formula	space group	system	theory	remark	result	experiment
Cu3Ru	P-6m2	-	DFT (PBEsol)	-	stiffness matrix element C33 327.9 GPa; stiffness matrix element C44 57.67 GPa; orientationally averaged unscreened plasma frequency 6.676 eV; basal-plane Drude plasma energy ħω_p 7.275 eV; free-carrier plasma energy in the c direction 5.278 eV; bulk resistivity × MFP, directional mean 6.442 10⁻¹⁶ Ω m²	-
AlGa3SbAs3	Amm2	-	r2SCAN meta-GGA	-	frequency of the highest optical mode at Γ in the computed cell 366.4 cm^-1; mixing enthalpy with respect to Amm2 Ga3AlSb4 and Amm2 Ga3AlAs4 43.82 meV per atom	-
In2Ga3N2As3	Imm2	-	MACE-MPA-0 (machine-learned potential)	doubtful: it relaxed to a cell whose proportions differ from the given one's by over 8%	incompressibility 74 GPa	-
Pd5Mn	P-62m	-	SevenNet-0 (machine-learned potential)	not the ground state	cell volume per atom 15.3 Å³ per atom	-
GaCoFeV	F-43m	(001) biaxial strain, ε = -0.8%	r2SCAN meta-GGA	-	ρ 8.463 g/cm3; average distance from each atom to its closest neighbor 2.467 angstrom; smallest first-neighbour distance of gallium 2.467 angstrom; longest Ga–neighbour distance in the first coordination sphere 2.467 angstrom; out-of-plane strain normal to (001) 1.071 %	-
GaPt2La	R-3m	-	DFT (PBEsol)	-	incompressibility 113 GPa	-
SrO2 (strontium peroxide)	Immm	pressurized to 7.5 GPa	PET-MAD-S 1.6 (machine-learned potential)	-	cell volume per atom 14.1 Å³ per atom	SrO2 (I4/mmm) at ambient pressure: volume 13.76 Å³/atom (diffraction)
Pb2SeTe	Pmm2	ε_[010] = +1.6%, uniaxial	r2SCAN meta-GGA	-	E(ε) − E(0) 2.671 meV per atom; uniaxial stress σ (positive in tension) 1.583 GPa	-
CaH2CdO2Cl2	P3m1	-	BEEF-vdW	doubtful	harmonic mean of the directional hole effective masses 1.702 m₀	-
AuLiAg6Pt4	I4/mmm	-	HSE12s	-	cell volume per atom 16.3 Å³ per atom	-
β-gallium selenide	P63/mmc	(10-10) biaxial strain, ε = +1%	HSE06+D3	-	theoretical electronic band gap 1.93 eV	unstrained GaSe (hexagonal, P63/mmc): band gap 2.09 eV
HgRb2O2	I4/mmm	-	PET-OMat-S+D3(BJ) (machine-learned potential)	-	cell volume per atom 24.7 Å³ per atom	volume 24.39 Å³/atom (diffraction)
AgSiSb	R3m	-	HSE06 hybrid DFT	-	theoretical minimum direct energy gap 2.135 eV	-
AlNbTi2C2	P3m1	-	r2SCAN+rVV10	-	theoretical electronic band gap 0.00 eV	-
NiCuAg8	Cmmm	-	EAM (force field)	-	cell volume per atom 16.2 Å³ per atom	-
AlGaO3	R3c	-	DFT (PBEsol)	-	isotropic shear modulus μ (Hill approximation) 122.9 GPa; E_VRH 312.9 GPa; stiffness matrix element C11 427.0 GPa; stiffness matrix element C12 168.4 GPa; stiffness matrix element C13 123.1 GPa	-